* C15 TaV2 (Fd-3m), biaxially strained by -0.8% in the (111) plane: r2SCAN lowest Γ-point phonon frequency excluding acoustic modes (imaginary reported as negative) 156.8 cm^-1
* In2GaAl3N6 (P31m): r2SCAN a 5.643 Å, cell parameter along the c axis 5.309 Å, ρ_calc 5.267 g/cm³, average nearest-neighbor distance ⟨d_NN⟩ 1.936 Å
* KCdPO4 (I-4): MACE-MPA-0+D3(BJ) (machine-learned potential) elastic stiffness c44 3.65 GPa, ν (Hill average) 0.419, longitudinal sound velocity v_l (polycrystalline) 4.199 km/s, transverse elastic wave velocity in the polycrystal 1.565 km/s, Debye temperature Θ_D from the average sound velocity 201.3 K
* BaInPdCd (R3m): PBEsol (remark: without LO-TO splitting) highest Γ-point phonon frequency 158 cm^-1
* BaLaHf2O6 (P4/mmm): optPBE-vdW atomic volume 14.5 A^3/atom
* Rh2CuSi2 (P4/mbm): SevenNet-0 (machine-learned potential) E_f -0.61 eV atom⁻¹
* Na2HfZr3N6 (Cm): PBEsol atomic volume 12.7 A^3/atom
* Cs5AuO2Se (P4/mmm), same cell size and shape as Cs5AuO2Te: DD-r2SCANH computed E_g (direct) 3.531 eV
* TaPdTe3S (Cm), same cell size and shape as PtPdTe3S: rVV10 (remark: without LO-TO splitting) highest Γ-point phonon frequency 258 cm^-1
* Cr3N (P6322), -3% biaxial strain in the (0001) plane: HSE12s density of states within about 0.2 eV of the Fermi energy 0.602 states/eV per atom, E_strained − E_unstrained 30.55 meV/atom, mean in-plane stress (negative in compression) -16.96 GPa
* WCuPtNi (I-4m2): HSE06 E_f 0.06 eV atom⁻¹
* MgTe (Fm-3m), +4.5% biaxial strain in the (111) plane: PET-OMat-S+D3(BJ) (machine-learned potential) atomic volume 26.9 A^3/atom [measured: unstrained MgTe (P63mc): volume = 33.00 Å³/atom (diffraction)]
* Cd2Fe3Si (R-3m): HSE12s computed E_g 0.00 eV
* YLa (P-6m2): LDA density of states within about 0.2 eV of the Fermi energy 1.780 states/eV per atom, mean Fermi velocity ⟨v_F⟩ 2.885 10⁵ m/s
* LiAl2NbO6 (R3): PBEsol elastic stiffness c13 77.90 GPa, elastic stiffness c33 272.0 GPa, elastic stiffness c44 72.90 GPa, ν (Hill average) 0.283, longitudinal sound velocity v_l (polycrystalline) 7.958 km/s, transverse elastic wave velocity in the polycrystal 4.381 km/s
* ZrTiPtS6 (P3m1): PBEsol (remark: doubtful: it includes the strain energy of another functional's geometry) E_f -1.16 eV atom⁻¹